First-principles data

At the SevenNet-l3i5 (machine-learned potential) level, TiNb5N6 (space group R32) (remark: without LO-TO splitting) shows a top optical phonon of 610 cm-1.
At the r2SCAN meta-GGA level, InGa3Al2P6 (space group Pmm2) (remark: without LO-TO splitting) shows a top optical phonon of 453 cm-1.
According to DFT (PBEsol), In2AlBSb4 (space group Amm2) (remark: without LO-TO splitting) has a top optical phonon of 475 cm-1.
According to DFT (PBEsol), Sc2PdCu (space group P4/mmm) (remark: without LO-TO splitting) has a top optical phonon of 274 cm-1.
According to r2SCAN meta-GGA, CaMgGe (space group P4/nmm) (remark: without LO-TO splitting) has a top optical phonon of 294 cm-1.
At the HSE06 hybrid DFT level, RhGaS (space group Pmn21) (-1% uniaxial strain along [010]) (remark: without LO-TO splitting) shows a top optical phonon of 426 cm-1.
According to DFT (PBEsol), TiAg2 (space group P6/mmm) (remark: without LO-TO splitting) has a top optical phonon of 199 cm-1.
At the DFT (PBEsol) level, BeZnSe2 (space group R-3m) (remark: without LO-TO splitting) shows a top optical phonon of 358 cm-1.
At the r²SCAN+D3(BJ)-ATM level, CsRbLi2S2 (space group P4mm) (remark: without LO-TO splitting) shows a top optical phonon of 396 cm-1.
According to DFT (PBEsol), MgCd2BiClI2 (space group Pm) (remark: without LO-TO splitting) has a top optical phonon of 264 cm-1.
According to SevenNet-l3i5+D3(BJ) (machine-learned potential), KH (space group Pm-3m) (fixed RbH cell) (remark: without LO-TO splitting) has a top optical phonon of 130 cm-1.
At the DFT (PBEsol) level, LaCuTe2 (space group Pmma) (remark: without LO-TO splitting) shows a top optical phonon of 255 cm-1.
According to PET-MAD-S 1.6 (machine-learned potential), Ca2AuN (space group R3m) (remark: without LO-TO splitting) has a top optical phonon of 397 cm-1.
According to DFT (PBEsol), WNb2 (space group P-1) (remark: without LO-TO splitting) has a top optical phonon of 241 cm-1.
At the HSE06 hybrid DFT level, LaGaIn2O6 (space group R-3) (remark: without LO-TO splitting) shows a top optical phonon of 602 cm-1.
At the DFT (PBEsol) level, LiIn2SbTe2 (space group I-4m2) ((110) biaxial strain, ε = -1.5%) (remark: without LO-TO splitting) shows a top optical phonon of 352 cm-1.
At the rVV10 level, AgNCO (space group Cmcm) (remark: without LO-TO splitting) shows a top optical phonon of 2092 cm-1.
According to PET-OMat-S (machine-learned potential), Mn2N (space group P63/mmc) (remark: without LO-TO splitting) has a top optical phonon of 566 cm-1.
At the HSE12s level, La2NiP2 (space group I4/mmm) ((100) biaxial strain, ε = +3%) (remark: without LO-TO splitting) shows a top optical phonon of 351 cm-1.
According to PET-OMAD-S (machine-learned potential), Cd2PbS2Se (space group P1) (fixed Cd2HgS2Se cell) (remark: without LO-TO splitting) has a top optical phonon of 255 cm-1.
At the r²SCAN+D3(BJ) level, HfZrPtSe6 (space group P3m1) ([11-20]–[1-100] shear strain: +3.38%) (remark: without LO-TO splitting) shows a top optical phonon of 268 cm-1.
According to EAM (force field), Ta7Pt (space group I4/mmm) (ε_[100] = -1.5%, uniaxial) (remark: without LO-TO splitting) has a top optical phonon of 161 cm-1.
According to vdW-DF2, Cd3HgSe2Te2 (space group P3m1) (remark: without LO-TO splitting) has a top optical phonon of 164 cm-1.
According to r2SCAN meta-GGA, InGa3AsBi3 (space group Amm2) ((001) biaxial strain, ε = +1%) (remark: without LO-TO splitting) has a top optical phonon of 210 cm-1.
At the HSE06 hybrid DFT level, TiIrRhSn (space group I-4m2) (remark: doubtful: differences from other cells or methods may come from unequal k-meshes, smearings or other settings; without LO-TO splitting) shows a top optical phonon of 267 cm-1.
At the DFT-LDA level, SnGeO2 (space group P4mm) ((001) biaxial strain, ε = -1.5%) (remark: without LO-TO splitting) shows a top optical phonon of 517 cm-1.
According to MACE-MPA-0 (machine-learned potential), Sr2Na2AsPO8 (space group Amm2) (remark: without LO-TO splitting) has a top optical phonon of 1010 cm-1.
At the DFT-LDA level, Hg3ZnSe2Te2 (space group R3m) (remark: without LO-TO splitting) shows a top optical phonon of 193 cm-1.
According to HSE06 hybrid DFT, CdZn2SeTe2 (space group P2) (remark: without LO-TO splitting) has a top optical phonon of 198 cm-1.
According to PET-OMAD-S (machine-learned potential), ZnTe (space group P6422) (+6.75% shear strain between [0001] and [1-100]) (remark: without LO-TO splitting) has a top optical phonon of 211 cm-1. Experimentally, unstrained ZnTe (zinc blende, F-43m) has a highest zone-centre phonon of 177 cm⁻¹ (single crystal, 300 K, off-resonance Raman).
According to SevenNet-l3i5 (machine-learned potential), PdNiSn (space group P4/nmm) (remark: without LO-TO splitting) has a top optical phonon of 235 cm-1.
According to DFT (PBEsol), CaAg3Ga (space group I4mm) (on the lattice of BaAg3Ga) (remark: without LO-TO splitting) has a top optical phonon of 165 cm-1.